First-principles data

compound & symmetry & case & theory & remark & result & measured \\
\hline
Pb$_{7}$Bi$_{4}$Te$_{11}$Se$_{2}$ & C2/m & - & HSE06 & - & calculated least direct gap 1.05 eV & - \\
Ta$_{3}$Re intermetallic & P4/mmm & (1 0 2) slab & r2SCAN & - & work function 4.79 eV & - \\
Rh$_{3}$GaBi$_{2}$ intermetallic & P$\bar{6}$2m & - & r2SCAN & - & density 10.93 g/cm³; energy above competing phases 227 meV/atom; cohesive energy 4.08 eV/atom; states at Fermi level 0.38 per eV per atom & - \\
YAg$_{3}$OBr$_{4}$ & P4/nmm & - & r2SCAN & - & bulk modulus 41 GPa & - \\
Lu$_{5}$Zr$_{2}$TiN$_{8}$ (lutetium zirconium titanium nitride) & C2/m & - & r2SCAN & - & shear modulus 166 GPa; Young's modulus 397 GPa & - \\
spinel LiTi$_{2}$O$_{4}$ & - & - & r2SCAN & - & lowest plasma frequency of any direction 2.22 eV; highest plasma frequency of any direction 2.22 eV; plasma frequency along a 2.22 eV; plasma frequency along b 2.22 eV; plasma frequency along c 2.22 eV; root-mean-square Fermi velocity 2.66 10⁵ m/s & - \\
MoOF$_{4}$ & I4 & - & r2SCAN & - & shear modulus 9 GPa; Young's modulus 22 GPa & - \\
Na$_{2}$VTe$_{2}$ (sodium vanadium telluride) & R$\bar{3}$m & - & HSE06+D3 & the magnetic order is undecided & largest atomic moment 2.73 μB; magnetisation 0.28 T; lead of parallel spins over the best other order 0.0 meV per magnetic atom & - \\
Cs$_{2}$RbHf$_{3}$Ge$_{3}$SbO$_{16}$ & Cc & - & r2SCANh & - & electronic permittivity 2.48; lowest optical vibration at Γ 27 cm⁻¹; highest vibration at Γ, with the longitudinal shift 884 cm⁻¹ & - \\
Ti2O3 & P-1 & - & r2SCAN+U & - & formation energy -3.14 eV/atom & Ti2O3 (R-3c): formation enthalpy = -1521 kJ/mol (298 K, Kubaschewski thermochemical tables) \\
TlAlSiO$_{4}$ & Pnma & - & r2SCAN & - & density 5.10 g/cm³; energy above competing phases -35 meV/atom; cohesive energy 5.81 eV/atom & - \\
YSF & P$\bar{6}$m2 & - & r2SCAN & - & calculated least direct gap 2.23 eV & - \\
Mg4SnAs2Se3 & I-4m2 & temperature: 300 & Boltzmann equation in r2SCAN & - & mean lattice thermal conductivity in r2SCAN at 300 K 13.7 W/(m K); lattice thermal conductivity in its worst direction at 300 K by the Boltzmann equation in r2SCAN 8.67 W/(m K); ratio of the best direction's lattice thermal conductivity to the worst's at 300 K by the Boltzmann equation in r2SCAN 1.87; mean width of the phonons, as a share of their frequency, at 300 K by the Boltzmann equation in r2SCAN 0.69 %; share of the lattice thermal conductivity that is tunnelling between modes at 300 K by the Boltzmann equation in r2SCAN 0.74 % & - \\
NaLiTe & Pnma & - & r2SCAN+rVV10 with the gap of HSE06, with independent particles & - & film's extinction coefficient k at 193 nm 2.23; film's refractive index n at 193 nm 1.92 & - \\
Ag$_{3}$Pb$_{2}$Si$_{3}$P$_{6}$ & I$\bar{4}$3m & - & Meep, on r2SCAN with the gap of HSE06 & - & wire-grid extinction ratio at 365 nm 53.7 dB; wire-grid transmittance at 365 nm 59 % & - \\
LaY3Rh3PtSbTe3 & R3m & temperature: 300 & r2SCAN+rVV10 & - & lattice thermal conductivity along c at 300 K by the Boltzmann equation in r2SCAN 1.89 W/(m K) & - \\
CuTeCl$_{5}$ & C2 & temperature: 300 & Boltzmann equation in r2SCAN+U+rVV10 & - & mean lattice thermal conductivity at 300 K by the Boltzmann equation in r2SCAN+U 0.73 W/(m K); lattice thermal conductivity in its worst direction at 300 K by the Boltzmann equation in r2SCAN+U 0.52 W/(m K); ratio of the best direction's lattice thermal conductivity to the worst's at 300 K by the Boltzmann equation in r2SCAN+U 1.80; mean width of the phonons, as a share of their frequency, at 300 K by the Boltzmann equation in r2SCAN+U 5.35 %; share of the lattice thermal conductivity that is tunnelling between modes at 300 K by the Boltzmann equation in r2SCAN+U 16.86 % & - \\
CsHg$_{2}$AlSe$_{4}$ (cesium mercury aluminum selenide) & P3$_{1}$21 & - & HSE06 & - & calculated least direct gap 2.38 eV & - \\
GaRbCs$_2$OS$_2$ & No. 14 & temperature: 300 & HSE06 & - & lattice thermal conductivity along c at 300 K by the Boltzmann equation in HSE06 0.37 W/(m K) & - \\
CuAuBe2 & Fm-3m & - & r2SCAN & - & root-mean-square Fermi velocity 12.79 10⁵ m/s; plasma frequency along a 9.38 eV; plasma frequency along b 9.38 eV; plasma frequency along c 9.38 eV & - \\
Ba$_{2}$Pr$_{3}$As$_{4}$Br & R$\bar{3}$m & temperature: 300 & r2SCAN+rVV10 & without scattering by electrons & lattice thermal conductivity in its best direction at 300 K by the Boltzmann equation in r2SCAN 4.51 W/(m K); mean lattice thermal conductivity with one isotope of each element at 300 K by the Boltzmann equation in r2SCAN 3.79 W/(m K); lattice thermal conductivity along a at 300 K by the Boltzmann equation in r2SCAN 4.51 W/(m K); lattice thermal conductivity along b at 300 K by the Boltzmann equation in r2SCAN 4.51 W/(m K); lattice thermal conductivity along c at 300 K by the Boltzmann equation in r2SCAN 2.27 W/(m K) & - \\
ZnCr(BO$_{3}$)$_{2}$ & R$\bar{3}$ & - & r2SCAN+U & - & shear modulus 79 GPa; Young's modulus 208 GPa & - \\
Ca$_{2}$Se$_{7}$O$_{16}$ & P1 & - & r2SCAN & - & bulk modulus 18 GPa & - \\
Nb$_{2}$In$_{2}$CS$_{2}$ & R$\bar{3}$m & - & r2SCAN & - & root-mean-square Fermi velocity 8.07 10⁵ m/s; plasma frequency along a 6.23 eV; plasma frequency along b 6.23 eV; plasma frequency along c 2.18 eV; mean plasma frequency within the layers in r2SCAN 6.23 eV & - \\